Computed values

Formula  Symmetry  Case  measured  Method  Remark  Electron affinity [eV]
rhombohedral Zn3HgMgS5  R3m  (11-20) face, 3.9 Å film  -  PBE+D3  -  3.2
ZnS  P42/mnm  (001) surface, 11.4 Å film  ZnS (cubic, F-43m): electron affinity = 3.9 eV (298 K)  HSE06@PBE  -  3.3
cubic gallium phosphide  -  (110) face, 11.7 Å film  electron affinity = 3.74 eV ((110) face, photoemission ionisation energy less the band gap)  DFT-PBEsol  -  4.3
3R-molybdenum diselenide  -  2D slab, 1 layer  -  PBE+D2  -  3.8
hexagonal In2SeS  P6_3mc  2D slab, 1 layer  -  PW91  doubtful  4.5
orthorhombic SnPbS2  Amm2  (010) face, 4.1 Å film  -  HSE06@PBE  -  3.4
monoclinic Sn4Pb2Se3Te3  P2/m  (110) face, 3.8 Å film  -  DFT-PBEsol  -  4.2
rhombohedral Sb2Se2Te  R3m  2D slab, 3 layers  -  DFT (LDA)  doubtful  5.7